Computed values

formula  symmetry  case  functional  remark  result  experiment
CsCoTe2O8  C2/m  -  r²SCAN  -  largest local magnetic moment (spin contribution) 3.060 Bohr magnetons  -
HfO6PbSr2  P4/mmm  -  MACE-MPA-0 (machine-learned potential)  -  lowest optical phonon frequency at Γ (imaginary shown as negative) -88.10 1/cm  -
NiTe  P63/mmc  same cell size and shape as TiTe  LDA  -  magnetization M 0.00 Bohr magnetons per atom  -
cubic perovskite CoLaO3  -  P = 2.5 GPa  HSEsol  doubtful  largest local magnetic moment (spin contribution) 0.007 Bohr magnetons  -
C5GeSi4Sn2  Pm  +1% axial strain in the [100] direction  r²SCAN  -  mean density of states in a window of roughly ±0.4 eV centred on EF 0.080 states/eV per atom  -
Bi2Cd3  Pn-3m  -  GGA-PBEsol  doubtful  mean density of states in a window of roughly ±0.2 eV centred on EF 0.403 states/eV per atom  -
W3SnS4Se4  Pmm2  -  GFN1-xTB (tight binding)  doubtful: it relaxed to a cell whose proportions differ from the given one's by over 8%  mean density of states in a window of roughly ±0.4 eV centred on EF 0.217 states/eV per atom; GH 23.46 GPa; Hill Young's modulus EH 61.69 GPa  -
MgAgN  F-43m  -  PET-OMat-S (machine-learned potential)  -  elastic modulus C11 172.2 GPa; elastic modulus C12 61.55 GPa; elastic modulus C44 -98.04 GPa  -
Ca2O6SnZr  P4/mmm  same cell size and shape as Sr2ZrSnO6  GGA-PBE  -  conduction-band effective mass 0.32 m_e  -
alpha-PbO2-type GeO2  Pbcn  -  LDA  -  calculated band gap 1.42 eV  GeO2 (rutile, P42/mnm): optical gap = 5.35 eV (direct-allowed transition)
Rb2CuCl4  Cmce  +1% biaxial strain in the (001) plane  GGA-PBEsol  -  calculated band gap 0.00 eV  -
body-centered cubic W  -  -  LDA  -  cell volume per atom 15.4 Å^3/atom  volume = 15.85 Å³/atom (298 K, diffraction)